Computed values

* TaMoSe3Te (P3m1, No. 156): HSE06+D3(BJ) heat of formation -0.73 eV/atom
* Pb2Ge2PAs3 (C2): DFT-r2SCAN heat of formation 0.05 eV/atom
* K2OsO2Br2Cl2 (Fmmm, No. 69): MS0 (remark: doubtful) hole effective mass mh* harmonically averaged over directions 2.157 m_e
* BaLa (P-3m1): DFT-PBEsol (ρλ)_ab 16.27 10⁻¹⁶ Ω m², ρλ along the c-axis 13.56 10⁻¹⁶ Ω m², νH 0.286, polycrystalline longitudinal sound velocity 2.205 km/s, speed of sound (shear waves, polycrystal) 1.206 km/s, Debye temperature (elastic) 113.7 K
* Zr2Ti3Ir (R-3m, No. 166): MACE-MPA-0 (machine-learned potential) lowest optical-branch frequency at the BZ center (negative for an imaginary mode) 79.83 1/cm
* SnGe3Si6 (I-4m2, No. 119), -3% uniaxial strain along [110]: DFT-HSE06 calculated direct gap Eg,dir 0.776 eV, energy relative to the unstrained structure 6.991 meV/atom, σ_uniaxial (tensile > 0) -3.285 GPa
* Tl2GeClBr3 (Immm, No. 71): BEEF-vdW heat of formation -0.97 eV/atom
* Zr4Mo4Al3Ga (Amm2, No. 38), +2.4% biaxial strain in the (001) plane, other dimensions held: DFT-HSE06 (remark: doubtful) energy relative to the unstrained structure 22.54 meV/atom
* Cs2PdTe2 (Immm): DFT-PBEsol lowest optical-branch frequency at the BZ center (negative for an imaginary mode) 36.55 1/cm, average ε∞ 7.501, direction-averaged n(0) 2.739
* Au2Cu2SnSb (I4mm): DFT-PBEsol (remark: without LO-TO splitting) maximum zone-center phonon frequency (no LO-TO splitting) 184 1/cm
* SnSiO4 (I-4, No. 82), at 5 GPa: DFT-r2SCAN relative volume change -22.99 %
* BeMgCd2Te4 (P-42m), -0.8% biaxial strain in the (001) plane: PET-OMAD-S (machine-learned potential) mean atomic volume 30.4 Å³ per atom
* LuFClI (R3m, No. 160): SevenNet-l3i5+D3(BJ) (machine-learned potential) mean atomic volume 23.1 Å³ per atom
* TiTa3Si2 (Fmm2, No. 42), +1.5% biaxial strain in the (001) plane: DFT-r2SCAN mean atomic volume 16.2 Å³ per atom
* TaPt2Ag (I4/mmm), on the lattice of HfPt2Ag: DFT-r2SCAN mean density of states in a window of roughly ±0.2 eV centred on EF 0.535 states/eV per atom, avg. Fermi velocity vF 2.426 10⁵ m/s, Drude ħω_p (rms average over x, y and z) 2.370 eV, intraband plasma energy for polarisation parallel to the basal plane 2.451 eV, unscreened plasma frequency along c 2.197 eV, ρ × λ (directional average) 33.16 10⁻¹⁶ Ω m²
* CoB (Pnma, No. 62), -1.5% biaxial strain in the (010) plane: DFT-HSE06 (remark: without LO-TO splitting) maximum zone-center phonon frequency (no LO-TO splitting) 703 1/cm
* CaPt2B2C (I4/mmm, No. 139): PET-OMat-S (machine-learned potential) elastic modulus C44 52.44 GPa, νH 0.324, polycrystalline longitudinal sound velocity 5.355 km/s, speed of sound (shear waves, polycrystal) 2.730 km/s, Debye temperature (elastic) 386.8 K
* CsHg2GaSe4 (I222, No. 23): SCAN+rVV10 (remark: doubtful) hole effective mass mh* harmonically averaged over directions 1.353 m_e
* MoNiAu2 (P4mm, No. 99): DFT (LDA) heat of formation 0.03 eV/atom
* NbPt3 (P63/mmc): DFT-HSE06 mean atomic volume 15.5 Å³ per atom [experiment: NbPt3 (P21/m): volume = 15.35 Å³/atom (diffraction)]
* KAg3ZrSe4 (P-43m, No. 215), +1.6% uniaxial strain along [110]: HISS (remark: without LO-TO splitting) maximum zone-center phonon frequency (no LO-TO splitting) 289 1/cm
* MgAu2F8 (C2/m), -4.5% biaxial strain in the (001) plane: SevenNet-l3i5+D3(BJ) (machine-learned potential) mean atomic volume 13.3 Å³ per atom [experiment: unstrained MgAu2F8 (P21/c): volume = 14.02 Å³/atom (diffraction)]
* LaYGa2Zn2 (P-3m1, No. 164): WC mean density of states in a window of roughly ±0.2 eV centred on EF 0.548 states/eV per atom
* Zr4ZnInN2 (P-6m2, No. 187), on the lattice of Ti4ZnInN2: DFT (LDA) mean density of states in a window of roughly ±0.2 eV centred on EF 0.428 states/eV per atom
* YTiNi4Ga2 (P-6m2, No. 187): DFT-r2SCAN ρab (phonon-limited, 300 K) 25.44 uOhm cm, c-axis electron-phonon resistivity at 300 K 74.25 uOhm cm, λe-ph 0.477, mean free path le of conduction electrons at 300 K 4.174 nm
* NaLiSn2Br6 (R3, No. 146), on the lattice of NaLiSn2Cl6: DFT-HSE06 (remark: without LO-TO splitting) maximum zone-center phonon frequency (no LO-TO splitting) 236 1/cm
* Ga4PAsSb2 (Pmm2, No. 25): DFT-PBEsol heat of formation -0.19 eV/atom
* TiPtSi (F-43m, No. 216): SCAN+rVV10 mean atomic volume 16.5 Å³ per atom
* BeZn2CdTe4 (P-42m, No. 111), on the lattice of BeMgZn2Te4: DFT-PBEsol (remark: without LO-TO splitting) maximum zone-center phonon frequency (no LO-TO splitting) 423 1/cm
* Fe6ZnGe (P4/mmm), +1.6% biaxial strain in the (001) plane: DFT-r2SCAN mean density of states in a window of roughly ±0.2 eV centred on EF 0.446 states/eV per atom, near-EF spin polarization -39.50 %, largest local magnetic moment (spin contribution) 2.701 μ_B, energy relative to the unstrained structure 2.432 meV/atom, mean in-plane stress (negative in compression) 1.280 GPa
* Ca2LaTaO6 (R-3, No. 148): r2SCAN+rVV10 calculated bandgap energy 4.25 eV
* TaV2Ga (P4/mmm, No. 123): DFT-r2SCAN mean atomic volume 14.8 Å³ per atom